Computed values

We ran r²SCAN on RuCo3Ni3 in R3m (+2.25% biaxial strain in the (0001) plane) and found that its volume is 11.6 Å³/atom.

When Mn8Ge in I4/mmm (+1.6% biaxial strain in the (001) plane) is calculated with PBEsol, the volume is 10.8 Å³/atom.

We ran HSE06 on Y4CNS2 in P2/m (-0.8% biaxial strain in the (001) plane) and found that its volume is 17.9 Å³/atom.

We ran rev-vdW-DF2 on Bi3SbSeTe5 in Pm and found that its volume is 33.4 Å³/atom.

We ran PET-OMat-S (machine-learned potential) on CoIn2TiO6 in R3 (+2.25% biaxial strain in the (0001) plane) and found that its volume is 12.2 Å³/atom.

When La3NbO7 in Pnma (-2.4% biaxial strain in the (100) plane) is calculated with PBEsol, the volume is 14.4 Å³/atom. Measurements on unstrained La3NbO7 (Pnma) find a volume of 14.94 Å³/atom (diffraction).

When Mn3Al2Si in Cmmm is calculated with PET-OMat-S (machine-learned potential), the volume is 12.6 Å³/atom.

We ran MACE-MPA-0 (machine-learned potential) on Co3Ni in P63/mmc (-0.8% uniaxial strain along [1-100]) and found that its volume is 10.9 Å³/atom.

When Ti5Al2C3 in R-3m is calculated with PBEsol, the volume is 12.9 Å³/atom.

When CaAgZnSi2 in F222 (I-4m2 order) is calculated with r²SCAN+SOC, the volume is 18.4 Å³/atom.

When MgSnBr6 in P312 is calculated with PBEsol, the volume is 27.5 Å³/atom.

When Zn2InBi2 in I4/mmm is calculated with PET-OMAD-S (machine-learned potential), the volume is 25.2 Å³/atom.

When CuZnS2O8 in C2/m is calculated with r²SCAN, the volume is 11.1 Å³/atom.

When ordered SrHf0.5Zr0.5F6 in C222 is calculated with PET-MAD-S 1.6 (machine-learned potential), the volume is 13.7 Å³/atom.

When Cs2PbZn2S4 in C2/m (+0.8% biaxial strain in the (001) plane) is calculated with r²SCAN, the volume is 28.2 Å³/atom.

We ran HSE03 on MnCo2Pt9 in P4/mmm and found that its volume is 14.8 Å³/atom.